Computed values

Formula, Symmetry, Case, Functional, Remark, Result, measured
Ge₄NiPt, "P2₁2₁2, orthorhombic", 2:2 superlattice, SG4, -, density of states within about 0.4 eV of the Fermi level 0.369 states/eV per atom, -
CoIr₄NiSi₄, "P3̄m1, trigonal", 1:1 superlattice, LDA (VWN), -, density of states within about 0.4 eV of the Fermi level 0.368 states/eV per atom, -
MnRu₂Sb, "P4/mmm, tetragonal", -, v2-sregTM, -, density of states within about 0.4 eV of the Fermi level 0.524 states/eV per atom; spin polarisation near the Fermi level 76.79 %; largest spin moment on one atom 3.475 μB, "MnRu2Sb (Fm-3m): ordered moment 4.4 μB (for Mn, neutron diffraction)"
BaIrS₂, "Cmcm, orthorhombic", -, TM, -, density of states within about 0.4 eV of the Fermi level 0.482 states/eV per atom, -
FeMnP₄W₂, "P3̄m1, trigonal", 1:1 superlattice, DFT (PBEsol), -, density of states within about 0.4 eV of the Fermi level 0.610 states/eV per atom; spin polarisation near the Fermi level -5.92 %; largest spin moment on one atom 1.648 μB, -
NiPt₂Zn, "P4/mmm, tetragonal", -, AM05, -, density of states within about 0.4 eV of the Fermi level 1.022 states/eV per atom, -
CrV₄, "R3̄m, rhombohedral", -, vdW-DF-cx, -, density of states within about 0.4 eV of the Fermi level 1.350 states/eV per atom, -
Au₃BaGa, "I4mm, tetragonal", -, HSE06 hybrid DFT, -, density of states within about 0.4 eV of the Fermi level 0.363 states/eV per atom, -
Ta3Sb, Pm-3n, -, rev-vdW-DF2, -, density of states within about 0.4 eV of the Fermi level 0.545 states/eV per atom, -
NiRh₄, "I4/mmm, tetragonal", -, TM, -, density of states within about 0.4 eV of the Fermi level 1.503 states/eV per atom, -
AlB2-type B₂Y, -, -, PBEsol+SOC, -, density of states within about 0.4 eV of the Fermi level 0.345 states/eV per atom, -
AuGaNiPt, "P4/mmm, tetragonal", 2:2 superlattice, PBEsol+SOC, doubtful, density of states within about 0.4 eV of the Fermi level 0.715 states/eV per atom, -
Mn4Fe2Pb3Ge3, Pmmm, 1 + 1 superlattice, MGGAC, -, density of states within about 0.4 eV of the Fermi level 0.552 states/eV per atom; spin polarisation near the Fermi level -3.01 %; largest spin moment on one atom 3.122 μB, -
AsHfMn₂P, "P4/mmm, tetragonal", 1:1 superlattice, OFR2, -, density of states within about 0.4 eV of the Fermi level 0.791 states/eV per atom, -
ordered Ti₃Ta₀.₅Nb₀.₅, "Pmm2, orthorhombic", 1:1 superlattice, DFT-LDA, -, density of states within about 0.4 eV of the Fermi level 1.414 states/eV per atom, -
Nb₂PtV₂, "P2/m, monoclinic", 1:1 superlattice, MS2, -, density of states within about 0.4 eV of the Fermi level 1.123 states/eV per atom, -
BaGe₂InPt, "I4mm, tetragonal", -, r2SCAN meta-GGA, -, density of states within about 0.4 eV of the Fermi level 0.335 states/eV per atom, -
Br₃Cs₂I₃Mo, "P3m1, trigonal", 1:1 superlattice, MS-PBEl, -, density of states within about 0.4 eV of the Fermi level 0.399 states/eV per atom; spin polarisation near the Fermi level 85.26 %; largest spin moment on one atom 1.811 μB, -
Ti6SnGeN2, Amm2, 1 + 1 superlattice, HSE06 hybrid DFT, -, density of states within about 0.4 eV of the Fermi level 0.425 states/eV per atom, -
Ge₂W, "I4/mmm, tetragonal", -, HSE06 hybrid DFT, -, density of states within about 0.4 eV of the Fermi level 0.144 states/eV per atom, -
AgCd₂Li₂, "P4/m, tetragonal", 1:1 superlattice, WC, -, density of states within about 0.4 eV of the Fermi level 0.306 states/eV per atom, -
NbSSe, "P3m1, trigonal", 3:3 superlattice, GFN1-xTB (tight binding), -, density of states within about 0.4 eV of the Fermi level 0.997 states/eV per atom, -
CdSiSr₂, "Amm2, orthorhombic", -, PBEsol+SOC, -, density of states within about 0.4 eV of the Fermi level 0.725 states/eV per atom, -
AuCdPd₄W₂, "R3̄m, rhombohedral", 2:2 superlattice, DFT (PBEsol), -, density of states within about 0.4 eV of the Fermi level 0.743 states/eV per atom, -
SnTe, P63/mmc, -, HSE06 hybrid DFT, -, density of states within about 0.4 eV of the Fermi level 0.155 states/eV per atom, -
Al₄PdRh, "P4/mmm, tetragonal", 1:1 superlattice, TASK, -, density of states within about 0.4 eV of the Fermi level 0.400 states/eV per atom, -
CoIn₂, "I4/mcm, tetragonal", -, HSE06 hybrid DFT, doubtful, density of states within about 0.4 eV of the Fermi level 0.464 states/eV per atom, -
Y3HfO, Pm-3m, -, HSE06 hybrid DFT, -, density of states within about 0.4 eV of the Fermi level 0.911 states/eV per atom, -
TiCr2, Fd-3m, -, MS-B86bl, -, density of states within about 0.4 eV of the Fermi level 0.635 states/eV per atom, -
SSc₂Zn, "Cmcm, orthorhombic", -, DFT (PBEsol), -, density of states within about 0.4 eV of the Fermi level 0.618 states/eV per atom, -
S₂Se₂TiZr, "Cm, monoclinic", 1:1 superlattice, DFT-LDA, -, density of states within about 0.4 eV of the Fermi level 0.235 states/eV per atom, -
BPt₂, "P6₃/mmc, hexagonal", -, AM05, -, density of states within about 0.4 eV of the Fermi level 0.526 states/eV per atom, -